Simulation summary

FeRhO4 (space group Cmmm) by r2SCAN+U -> highest magnetic moment on any atom 3.87 Bohr magnetons, saturation magnetization 0.00 T, abs(P(E_F)) 0.0 %, energy of the lowest non-ferromagnetic order relative to the ferromagnetic state -18 meV per magnetic atom
Cu3O4 (space group P21/c) by HSE06 -> highest magnetic moment on any atom 0.46 Bohr magnetons, saturation magnetization 0.16 T
CoThI6 (space group R-3) by r2SCAN+U+rVV10 -> highest magnetic moment on any atom 2.65 Bohr magnetons, saturation magnetization 0.00 T, energy of the lowest non-ferromagnetic order relative to the ferromagnetic state -1 meV per magnetic atom
KCrO(SO4) (space group C2/c) by r2SCAN+U (remark: the magnetic order is undecided) -> highest magnetic moment on any atom 2.39 Bohr magnetons, saturation magnetization 0.00 T, energy of the lowest non-ferromagnetic order relative to the ferromagnetic state -1 meV per magnetic atom
VS4 (space group C2/c) by r2SCAN+rVV10 -> highest magnetic moment on any atom 1.00 Bohr magnetons, saturation magnetization 0.00 T, energy of the lowest non-ferromagnetic order relative to the ferromagnetic state -137 meV per magnetic atom
NaCoIn5 (space group P4/mmm) by r²SCAN -> highest magnetic moment on any atom 0.76 Bohr magnetons, saturation magnetization 0.04 T, abs(P(E_F)) 2 %, energy of the lowest non-ferromagnetic order relative to the ferromagnetic state 8 meV per magnetic atom
Y3Mn4ZnAl (space group C2/m) by r2SCAN+rVV10 -> highest magnetic moment on any atom 3.85 Bohr magnetons, saturation magnetization 0.44 T, abs(P(E_F)) 3 %, energy of the lowest non-ferromagnetic order relative to the ferromagnetic state -106.5 meV per magnetic atom
CaFe2GeO6 (space group C2) by r2SCAN+U -> highest magnetic moment on any atom 4.00 Bohr magnetons, saturation magnetization 0.00 T, energy of the lowest non-ferromagnetic order relative to the ferromagnetic state -150 meV per magnetic atom
Cs2NaEuBr6 (space group Fm-3m) by r2SCAN+rVV10 (remark: the magnetic order is undecided) -> highest magnetic moment on any atom 6.23 Bohr magnetons, saturation magnetization 0.00 T, energy of the lowest non-ferromagnetic order relative to the ferromagnetic state -1 meV per magnetic atom
distorted trirutile CrTa2O6 by r2SCAN+U+rVV10 -> highest magnetic moment on any atom 3.03 Bohr magnetons, saturation magnetization 0.00 T, energy of the lowest non-ferromagnetic order relative to the ferromagnetic state -3 meV per magnetic atom
YbBi2O4Cl (space group P4/mmm) by r²SCAN -> highest magnetic moment on any atom 0.91 Bohr magnetons, saturation magnetization 0.00 T, energy of the lowest non-ferromagnetic order relative to the ferromagnetic state -3 meV per magnetic atom [experiment: saturation moment per atom = 0.225 μB (tetragonal P4/mmm, powder, in a saturating field, 0.4 K, isothermal magnetization up to 70 kOe)]
Mn5P2Se2 (space group P-4m2) by r²SCAN (remark: the magnetic order is undecided) -> highest magnetic moment on any atom 4.17 Bohr magnetons, saturation magnetization 0.00 T, energy of the lowest non-ferromagnetic order relative to the ferromagnetic state -480.7 meV per magnetic atom